Within DFT-r2SCAN, GaO6TeY in P-31c is found to have a density of 5.76 g/cm³, an energy above competing phases of -14 meV/atom and a cohesive energy of 5.17 eV/atom.

Ce2Co3Ni in R-3m was studied in DFT-PBE, where its density equals 9.61 g/cm³, its energy above competing phases equals -7 meV/atom, its cohesive energy equals 5.04 eV/atom and its states at Fermi level equals 0.90 per eV per atom.

tricalcium tungstate (Ca3WO6) in R-3 was studied in DFT-r2SCAN, where its density equals 4.79 g/cm³, its energy above competing phases equals -54 meV/atom and its cohesive energy equals 6.19 eV/atom.

B4RhTa3 in Pmmm was studied in DFT-PBE, where its energy of formation equals -0.70 eV per atom.

Cl7CuMoSc in P-1 was studied in r²SCAN+rVV10, where its energy of formation equals -1.62 eV per atom.

Within DFT-PBE, ClGaS in Pmn21 is found to have a calculated band gap of 2.94 eV.

β-tantalum oxide nitride in P21/c was studied in DFT-HSE06, where its calculated least direct gap equals 3.40 eV, its density equals 11.01 g/cm³ and its energy above competing phases equals -38 meV/atom. Measurements on TaON (P21/c) find a smallest direct gap of 2.67 eV (powder, optical).

Within r²SCAN+U, Cr2F12Zn in R-3 is found to have a density of 3.54 g/cm³ and an energy above competing phases of 7 meV/atom.

Nd2GeS in I41/amd was studied in r²SCAN+rVV10, where its density equals 6.31 g/cm³, its energy above competing phases equals -15 meV/atom and its states at Fermi level equals 0.19 per eV per atom.

Co2GdIn in Pmma was studied in DFT-r2SCAN, where its largest atomic moment equals 7.15 μB, its magnetisation equals 0.00 T, its size of the spin polarisation at Fermi level equals 0.0 % and its lead of parallel spins over the best other order equals -31 meV per magnetic atom.

lutetium tellurate (Lu2TeO6) in P21212 was studied in DFT-HSE06, where its energy of formation equals -2.58 eV per atom.

Within r²SCAN+U, Fe3O12V5 in P1 is found to have a net moment of 0.25 μB per atom.

CsF5OW in Cm was studied in DFT-r2SCAN, where its electronic permittivity by r2SCAN equals 2.29.

Fe5O8 in C2/m was studied in r²SCAN+U, where its density equals 4.78 g/cm³ and its energy above competing phases equals 92 meV/atom.

cesium magnesium ferrocyanide (Cs2MgFe(CN)6) in Fm-3m was studied in DFT-r2SCAN, where its volume equals 17.5 Å³ per atom.

Fe2GeMn2 in P4/nmm was studied in DFT-r2SCAN, where its net moment equals 0.00 μB per atom.

Within DFT-r2SCAN, Br6ClRb2Ta in Fd-3m is found to have a density of 3.92 g/cm³, an energy above competing phases of 30 meV/atom and a cohesive energy of 3.36 eV/atom.

CdGaInTe4 in I-4 was studied in DFT-HSE06, where its net moment equals 0.00 μB per atom.

Within DFT-HSE06, KNbO6PbTc in F-43m is found to have a magnetisation of 0.00 T.

Within DFT-PBE, Ca2EuMg2 in P42/mnm is found to have an energy of formation of -0.07 eV per atom.

rubidium hexafluorobismuthate (RbBiF6) in Fm-3m was studied in DFT-HSE06, where its calculated least direct gap equals 5.92 eV, its density equals 3.04 g/cm³ and its energy above competing phases equals -159 meV/atom.

Ca2FeLiN2 in P42/mnm was studied in DFT-r2SCAN, where its spin polarisation of a current along its best direction equals 0.0 %, its largest altermagnetic splitting equals 0.00 eV, its mean altermagnetic splitting equals 0.000 eV and its lead of the best altermagnetic order over the best other equals -2.4 meV per magnetic atom.

F7LiMn2 in C2/c was studied in r²SCAN+U (remark: the magnetic order is undecided), where its net moment equals 0.80 μB per atom.

CsTlTe3 in P21/c was studied in r²SCAN+rVV10, where its net moment equals 0.00 μB per atom.

Within r²SCAN+U, F10Fe3Ni2 in C2/m is found to have an energy of formation of -2.41 eV per atom.

Within r²SCAN+U, CoMgO6Sr3 in Cmcm is found to have a density of 4.92 g/cm³ and an energy above competing phases of 69 meV/atom.

Within r²SCAN+rVV10, Rb3LiBe4As4 in Cm is found to have a bulk modulus of 25 GPa.

Within DFT-r2SCAN, Cl3LaSiSr2 in P4/mmm is found to have a shear modulus of 25 GPa and a Young's modulus of 61 GPa.

Cl4Li2Sr in I-42m was studied in r²SCAN+rVV10, where its volume equals 22.1 Å³ per atom.

Br6NaU2 in P-3 was studied in r²SCAN+rVV10, where its energy of formation equals -1.61 eV per atom.

Within DFT-HSE06, BaSr2B2N4 in I4/mmm is found to have a calculated band gap of 3.08 eV.

Cs2Au4Be in F-43m was studied in DFT-r2SCAN, where its energy of formation equals -0.29 eV per atom.